We ran DFT-HSE06 on monoclinic Hg3NCl3 [Pm, no. 6] and found that its V/N is 25.6 Å^3/atom.
When orthorhombic Sc2Si [Cmcm, no. 63] is calculated with OFR2, the V/N is 20.2 Å^3/atom.
We ran r2SCAN+D3(BJ)-ATM on trigonal K3LuTa2O8 [P-3m1, no. 164] and found that its V/N is 16.9 Å^3/atom.
When PtAlGe [F-43m] is calculated with DFT-r2SCAN, the V/N is 17.3 Å^3/atom.
We ran DFT-r2SCAN on monoclinic Sr3Ca3Co2CuAl3 [Cm, no. 8] and found that its V/N is 30.3 Å^3/atom.
We ran DFT-r2SCAN on tetragonal Ti2Ag [I4/mmm, no. 139] (uniaxially strained by -0.5% along [001]) and found that its V/N is 17.1 Å^3/atom.
When trigonal Sr3Li2Mg2P4 [P-3m1, no. 164] is calculated with r2SCAN+SOC, the V/N is 22.7 Å^3/atom.
When rhombohedral TeO3 [R-3c, no. 167] ((0001) plane strained biaxially by -2%) is calculated with DFT-HSE06, the V/N is 11.2 Å^3/atom. Experiment gives unstrained TeO3 (R-3c) a volume of 11.27 Å³/atom (diffraction).
We ran vdW-DF2 on NOClF4 [I4cm] and found that its V/N is 14.7 Å^3/atom.
We ran LC-ωPBE on triclinic BaAgO4 [P-1, no. 2] and found that its V/N is 15.5 Å^3/atom.
We ran vdW-DF on trigonal Ga3P2Sb [P3m1, no. 156] and found that its V/N is 25.4 Å^3/atom.
When trigonal Hf2ZrCN2 [P3m1, no. 156] (uniaxially strained by -1.5% along [11-20]) is calculated with DFT-r2SCAN, the V/N is 12.0 Å^3/atom.
We ran PET-OMat-S (machine-learned potential) on tetragonal CdZnSn2Bi4 [I-4, no. 82] (under an applied pressure of 4.5 GPa) and found that its V/N is 34.2 Å^3/atom.
When Ti4Ga3 [P6/mmm] is calculated with DFT (LDA), the V/N is 14.8 Å^3/atom.
We ran optB88-vdW+U on YTiNO2 [I212121] and found that its V/N is 11.9 Å^3/atom.
When pyrochlore Lu2V2O7 [Fd-3m, no. 227] (under an applied pressure of 9 GPa) is calculated with DFT-r2SCAN, the V/N is 10.6 Å^3/atom.
When RbCuC2 [P4/mmm] is calculated with MACE-MPA-0 (machine-learned potential), the V/N is 24.6 Å^3/atom. In the lab, it shows a volume of 24.47 Å³/atom (diffraction).
We ran MS0 on tetragonal SrCuPb [I4_1md, no. 109] and found that its V/N is 27.6 Å^3/atom.
We ran PET-MAD-S 1.6+D3(BJ) (machine-learned potential) on K4SiGeP4 [I222] (+1% uniaxial strain along [001]) and found that its V/N is 27.2 Å^3/atom.
We ran MACE-MPA-0 (machine-learned potential) on rhombohedral LiAuH2 [R-3m, no. 166] (uniaxially strained by -2% along [11-20]) and found that its V/N is 11.1 Å^3/atom.
We ran PBEsol+D3(BJ) on rhombohedral Na4HgP2 [R-3m, no. 166] and found that its V/N is 24.1 Å^3/atom. Measurements on Na4HgP2 (R-3m) find a volume of 26.32 Å³/atom (diffraction).
When tetragonal In2SnS [I-42d, no. 122] (uniaxially strained by +1.5% along [110]) is calculated with DFT-r2SCAN, the V/N is 31.3 Å^3/atom.
When trigonal Hf2Ti3MoN6 [P-3m1, no. 164] is calculated with PET-MAD-S 1.6 (machine-learned potential), the V/N is 10.3 Å^3/atom.
We ran PET-OMAD-S (machine-learned potential) on tetragonal Sn4ZnSe5 [I4, no. 79] and found that its V/N is 25.0 Å^3/atom.
When monoclinic InGa2Sb3 [C2/m, no. 12] is calculated with PET-OMAD-S (machine-learned potential), the V/N is 30.7 Å^3/atom.
We ran PET-OMat-S (machine-learned potential) on tetragonal LaIrGe [P4/nmm, no. 129] and found that its V/N is 22.4 Å^3/atom.
We ran DFT (LDA) on ZrTaSeTe3 [P3m1] (+1% biaxial strain in the (0001) plane) and found that its V/N is 25.5 Å^3/atom.
When trigonal IrSF [P3m1, no. 156] (under an applied pressure of 4 GPa) is calculated with r2SCAN+D3(BJ), the V/N is 14.3 Å^3/atom.
We ran PET-MAD-S 1.6 (machine-learned potential) on B5N2As3 [Imm2] and found that its V/N is 10.2 Å^3/atom.
We ran r2SCAN+rVV10 on Ni2CuIn [I4/mmm] and found that its V/N is 12.7 Å^3/atom.
When full-Heusler Ba2AuSb is calculated with r2SCAN+SOC, the V/N is 35.2 Å^3/atom.
We ran DFT-HSE06 on Ti3Cu4Ga2 [P-62m] and found that its V/N is 14.3 Å^3/atom.